First-principles data

At the SevenNet-0+D3(BJ) (machine-learned potential) level, tetradymite-type Sb2SeTe2 [R-3m, no. 166] (+0.75% strain applied along the [11-20] axis) shows a strain-induced change in total energy of 0.183 meV per atom and an applied uniaxial stress (σ > 0 for tension) of 0.258 GPa.

According to GGA-PBE, rhombohedral Ti4GeSi3 [R3, no. 146] has an enthalpy of formation of -0.5 eV atom⁻¹.

According to GGA-PBE, monoclinic MgCoO2 [Cm, no. 8] (-1% isotropic strain within the (100) plane) has a total magnetic moment per atom of 0.0 μ_B/atom.

At the EAM (force field) level, cubic TaCoW2 [F-43m, no. 216] (+2% isotropic strain within the (001) plane) (remark: not the ground state) shows a strain-induced change in total energy of 9.936 meV per atom and a mean in-plane normal stress in the tension-positive convention of 5.147 GPa.

According to SevenNet-0 (machine-learned potential), cubic Nb4N [Pm-3m, no. 221] (remark: without LO-TO splitting) has a highest Γ-point phonon frequency of 353 cm⁻¹.

Experimentally, InP (F-43m) has a shear modulus of 34.3 GPa (isotropic average of measured elastic constants) and a Young's modulus of 86 GPa. According to GFN1-xTB (tight binding), wurtzite indium monophosphide has a Hill-averaged shear modulus G_H of 25.65 GPa, an isotropic Young's modulus in the Voigt–Reuss–Hill (VRH) scheme of 68.31 GPa, an elastic stiffness c11 of 103.6 GPa, an elastic stiffness c12 of 51.75 GPa, an elastic stiffness c13 of 43.17 GPa and an elastic stiffness c33 of 126.6 GPa.

According to GGA-PBEsol, Ba2TiZrO6 [P4/mmm] (at 3 GPa) has a ΔV/V of -1.693 %.

At the PET-MAD-S 1.6 (machine-learned potential) level, orthorhombic MgZnO2 [Pmc21, no. 26] (+2% strain applied along the [100] axis) shows a strain-induced change in total energy of 1.773 meV per atom and an applied uniaxial stress (σ > 0 for tension) of 2.389 GPa.

At the PBE+D3(BJ) level, ZrSSe [C2/m] shows a theoretical density of 4.835 g/cm^3, an average nearest-neighbor distance ⟨d_NN⟩ of 2.589 Å, an a-axis length of 13.34 Å, a cell length b of 3.689 Å, a lattice parameter c of 6.375 Å and a ∠(a, c) of the conventional cell of 117.7 deg.

According to PBE+U, monoclinic NaCuV2O6 [C2/c, no. 15] has an a-axis length of 10.46 Å, a cell length b of 10.34 Å, a lattice parameter c of 5.844 Å and a ∠(a, c) of the conventional cell of 112.8 deg.

When unstrained SiC (zincblende, F-43m) is measured, the electron mass is 0.31 m_e. At the vdW-DF-cx level, 3C-carborundum [F-43m, no. 216] (+2% strain applied along the [110] axis) shows a conduction-band effective mass of 0.30 m_e.

At the PBE+D3(BJ) level, hexagonal TaTiS2Se2 [P-6m2, no. 187] shows an enthalpy of formation of -1.1 eV atom⁻¹.

At the GGA-PBE level, orthorhombic SrPbZr2O6 [Pmm2, no. 25] shows a harmonic mean of the directional hole effective masses of 0.850 m_e.

According to GGA-PBE, Ni2CuAg [Amm2] (remark: doubtful) has an electronic DOS in a window of about ±0.2 eV centered on the Fermi energy of 1.050 states/eV per atom and a spin polarization P close to the Fermi level of -39.09 %.

According to Stillinger-Weber (force field), monoclinic Zn5HgSTe5 [Cm, no. 8] has a cell volume per atom of 28 Å³ per atom.

According to GGA-PBEsol, Ti3N2O3 [Cmcm] has a cell volume per atom of 11 Å³ per atom.

According to vdW-DF2, tetragonal In3P2As [I-4m2, no. 119] (remark: doubtful) has a Hill-averaged shear modulus G_H of 23.88 GPa, an isotropic Young's modulus in the Voigt–Reuss–Hill (VRH) scheme of 60.18 GPa, an elastic stiffness c11 of 78.27 GPa, an elastic stiffness c12 of 16.44 GPa, an elastic stiffness c13 of 30.88 GPa and an elastic stiffness c33 of 63.42 GPa.

According to AM05, cubic Ca3SiS [Pm-3m, no. 221] has a cell volume per atom of 28 Å³ per atom.

At the SevenNet-0 (machine-learned potential) level, cubic TaSTe [F-43m, no. 216] (using the ReSTe cell parameters) (remark: without LO-TO splitting) shows a highest Γ-point phonon frequency of 348 cm⁻¹.

According to PET-OMAD-S+D3(BJ) (machine-learned potential), rhombohedral Sr2HgB2O6 [R-3m, no. 166] (-2% isotropic strain within the (0001) plane) has a cell volume per atom of 12 Å³ per atom.

Experiment gives Ag (P63/mmc) a volume of 18.04 Å³/atom (diffraction). According to GGA-PBEsol, 4H-metallic silver has a cell volume per atom of 17 Å³ per atom.

According to GGA-PBE, parkerite-type Pd3Bi2Se2 (+2% isotropic strain within the (100) plane) has an electronic DOS in a window of about ±0.4 eV centered on the Fermi energy of 0.355 states/eV per atom, a strain-induced change in total energy of 3.138 meV per atom and a mean in-plane normal stress in the tension-positive convention of 1.261 GPa.

According to PBE+U, tetragonal Ca2MgMn2O7 [I4/mmm, no. 139] has a calculated lowest unoccupied minus highest occupied band energy on the Brillouin-zone sampling grid (can exceed the band gap, 0 if smaller than 0.1 eV) of 0.75 eV.

At the GGA-PBE level, monoclinic ScAlGa2N4 [Pm, no. 6] shows an enthalpy of formation of -0.9 eV atom⁻¹.

Experimentally, LuPO4 (I41/amd) has a highest zone-centre phonon of 1069 cm⁻¹ (single crystal, polarized micro-Raman at room temperature). According to GGA-PBEsol, zircon-type lutetium(III) phosphate (remark: without LO-TO splitting) has a highest Γ-point phonon frequency of 1041 cm⁻¹.

At the PW91 level, Fe5CuSe6 [R-3] shows a total magnetic moment per atom of 0.8 μ_B/atom.

According to PET-OMAD-S (machine-learned potential), rhombohedral LiVO2 [R-3m, no. 166] (-2% strain applied along the [0001] axis) has a wavenumber of the lowest-lying optical phonon at the Brillouin zone centre (negative if imaginary) of 302.7 cm⁻¹.

At the GGA-PBEsol level, TiRuIrAl [P4mm] (+1% uniaxial strain along [110]) shows a strain averaged over the two transverse directions of -0.244 %.

According to r2SCAN+rVV10, PtNiSi2 [Pmc21] (+2% uniaxial strain along [010], other dimensions held) (remark: doubtful: it includes the strain energy of another functional's geometry) has a strain-induced change in total energy of 12.51 meV per atom.

At the PET-MAD-S 1.6 (machine-learned potential) level, Sb3GaAs4 [P3m1] (at 2 GPa) shows a cell volume per atom of 28 Å³ per atom.

According to GGA-PBE, trigonal InGaAs2 [P3m1, no. 156] has an a-axis length of 4.212 Å, a lattice parameter c of 6.954 Å, a theoretical density of 5.198 g/cm^3 and an average nearest-neighbor distance ⟨d_NN⟩ of 2.544 Å.

According to GGA-PBEsol, SrBi2O6 [P-31m] (-3% uniaxial strain along [0001]) has a total (electronic + ionic) dielectric constant of 12.